Simulation summary

compound  symmetry  system  method  remark  result  observed
Mg2SnSiN4  I-4  neutral Mg-on-Si antisite, cell size N_atoms = 40  PBE  -  net spin magnetization integrated over the cell 2 μ_B; largest local spin magnetic moment μ_spin 0.211 μ_B  -
Mg4SSeTe2  Pm  P substituting for Se, 1 in 4  MACE-MPA-0 (machine-learned potential)  -  substitution energy E_sub 1.69 eV  -
titanium tetrachloride (TiCl4)  P2/c  -  PET-OMat-S+D3(BJ) (machine-learned potential)  -  atomic volume 24.9 Å³ per atom  TiCl4 (P21/c): volume 29.62 Å³/atom (150 K, diffraction)
TiSSe  P3m1  -  optB88-vdW  -  N(E) within ~0.2 eV of E_F 0.239 states/eV per atom; average band velocity magnitude at E_F 3.579 10⁵ m/s  -
B2AlN3  I-4m2  (100) surface, 4.1 Å film  PBE0@PBE  -  calculated electronic band gap 2.15 eV  -
C40 tantalum digermanide(0001) surface  -  6.7 Å thick  PBEsol  -  surface energy σ 2.08 J m-2  -
Si3C(11-20) surface  P3m1  3.4 Å thick  r2SCAN+D4  -  IP 4.75 eV  -
Sc3CoC4(010) surface  Immm  6.4 Å thick  PBEsol  -  average nearest-neighbor distance 1.801 Å; geometric slab thickness excluding atomic radii 5.412 Å; closest atom–atom distance 1.341 Å  -
delta-GaSe  P63mc  sheet, 1 layer  PBE+D3(BJ)  -  calculated minimum vertical band gap 2.139 eV  GaSe (P63mc): band gap 3.0 eV (film, 2 layers, 77 K, scanning tunnelling spectroscopy)
NiSnBr6  R3  nanosheet, 1-layer-thick film  HSEsol  -  calculated electronic band gap 2.77 eV  -
4H-silicon carbide  P63mc  Al substitutional on Si (site 2 of 2), 1 of 16 replaced  PBE  doubtful: it includes the strain energy of another functional's geometry  substitution energy E_sub 1.65 eV  -
Na4TlCl4Br(11-20) surface  R-3m  4.1 Å thick  PBEsol  -  E_vac − E_CBM 2.11 eV  -
dinickel boride (Ni2B)  I4/mcm  (101)-oriented surface, 8.0 Å thick  PBE  -  electron work function 4.85 eV  -
hafnium ditelluride (HfTe2)  P-3m1  neutral Hf interstitial, 27-atom supercell at +1.2% (0001) epitaxial strain  PBE+D3(BJ)  -  largest atomic shift in the host crystal 0.134 Å  -
hexagonal sodium phosphide(0001) surface  P63/mmc  8.8 Å thick  PBE+D3(BJ)  -  calculated minimum vertical band gap 0.489 eV  -
PbSnSSe(11-20) surface  R3m  8.4 Å thick  HSE06@PBE  -  calculated minimum vertical band gap 1.528 eV  -
TiCuAl4  Amm2  -  PBE  -  N(E) within ~0.2 eV of E_F 0.335 states/eV per atom  -
Ge2Si  P-1  B substitutional on Ge (site 3 of 4), 1 of 16 replaced  PBE  doubtful  substitution energy E_sub 0.95 eV  -
zinc-blende indium phosphide(110) surface  -  8.4 Å thick  PBEsol+D3(BJ)  -  E_vac − E_CBM 4.07 eV  electron affinity 4.4 eV ((110) face, derived from the photoelectric threshold)
tetragonal PbTiO3  P4mm  F substituting for O (next to 1 Ti), 1 in 18  PBEsol  -  length of lattice vector a 3.912 Å; lattice parameter c 4.065 Å; mean dopant–nearest-neighbour distance 2.032 Å; volume change per atom -1.635 %  -
stishovite (silica)  P42/mnm  P substitutional on O, 1 of 16 replaced  HSE06@PBE  -  calculated largest spacing between adjacent energy levels near the Fermi level 2.238 eV; calculated HOMO-LUMO gap 2.238 eV; net spin magnetization integrated over the cell 1 μ_B; largest local spin magnetic moment μ_spin 0.347 μ_B  undoped SiO2 (P42/mnm): optical gap 8.75 eV (single crystal, 290 K, optical absorption threshold)
Mg3Al2Si3N8  Pm  -  LDA  -  atomic volume 10.4 Å³ per atom  -
Sb2SSeI2  Pmn21  Mg substitutional on Sb (3-fold site), 1 of 8 replaced  SevenNet-0 (machine-learned potential)  doubtful: it includes the strain energy of another functional's geometry  substitution energy E_sub -1.49 eV  -
wurtzite cadmium telluride(10-10) surface  -  7.9 Å thick  WC  -  E_vac − E_CBM 3.86 eV  CdTe (zinc blende, F-43m): electron affinity 4.28 eV (300 K)
Ni3Pd5Ag2Cu2In4  Cm  -  AM05  -  N(E) within ~0.4 eV of E_F 0.484 states/eV per atom  -
Rb2CrF6  Fm-3m  -  HSE06  -  largest local spin magnetic moment μ_spin 2.022 μ_B  -
wurtzite SiGe  P63mc  (10-10) surface, 13.6 Å film, hydrogen-capped  PBEsol  -  γ (relative to bulk and molecular H2) 0.246 J m-2  -
MoVSTe3  P3m1  neutral Te vacancy (site 2 of 3), cell size N_atoms = 24  LDA  doubtful: the average over energy may be far from the value at the Fermi level itself, and can even change the other way  N(E) within ~0.4 eV of E_F 0.471 states/eV per atom  -
TaZrS4  P2/m  nanosheet, 4L  PBE+D3(BJ)  -  calculated electronic band gap 0.00 eV  -
Hf2CN  R-3m  neutral Hf vacancy (next to 6 C), cell size N_atoms = 32  r2SCAN  -  N(E) within ~0.4 eV of E_F 0.165 states/eV per atom  -
MgZn2O3  P3m1  under +0.75% of biaxial strain in the (0001) plane ({111} on the underlying cubic axes)  HSE06  -  calculated largest spacing between adjacent energy levels near the Fermi level 2.857 eV; calculated HOMO-LUMO gap 2.857 eV  MgZn2O3 (alloy, P63mc): band gap 3.99 eV (film, optical transmission)
CaAg  Cmcm  (001) surface, 4.6 Å film  PBEsol  -  surface energy σ 0.75 J m-2  -